First-principles data

Calculations on ordered HgS0.5Se0.25Te0.25 (P3m1, #156) with PBEsol (remark: doubtful) yield a formation enthalpy of -0.14 eV per atom.

Calculations on Ag2In2Si (Cm, #8) with PET-OMAD-S (machine-learned potential) yield an average volume per atom of 19.7 A^3/atom.

Calculations on ordered Hg0.5Cd0.5Se0.5Te0.5 (P3m1, #156) with LDA (remark: without LO-TO splitting) yield a highest phonon wavenumber at q = 0 (without LO–TO splitting) of 181 cm⁻¹.

With LDA, we obtain for WN (P63mc, #186) an average volume per atom of 9.9 A^3/atom. As measured, WN (P-6m2) has a volume of 10.23 Å³/atom (diffraction).

Calculations on SbAlO3 (P4mm, #99) (in the unit cell of SbFeO3) with r2SCAN yield a theoretical energy band gap of 1.44 eV.

Calculations on ordered Sn0.25Ge0.375Si0.375 (Cm, #8) (ε_[100] = +1%, uniaxial) with PBEsol yield a lattice parameter a of 13.63 Å, a b-axis lattice constant of 4.093 Å, a lattice constant c of 7.099 Å, a density of 4.594 g/cm3, an average nearest-neighbor distance ⟨dNN⟩ of 2.448 Å and a d_min(Ge–first shell) of 2.412 Å.

Calculations on AgTiV2O6 (Cm, #8) with PBEsol yield a largest atomic spin magnetic moment of 1.051 μ_B.

Calculations on KAu3S2 (C2/m, #12) ((001) biaxial strain, ε = -2.25%) with PBE yield a theoretical minimum vertical band gap of 1.085 eV.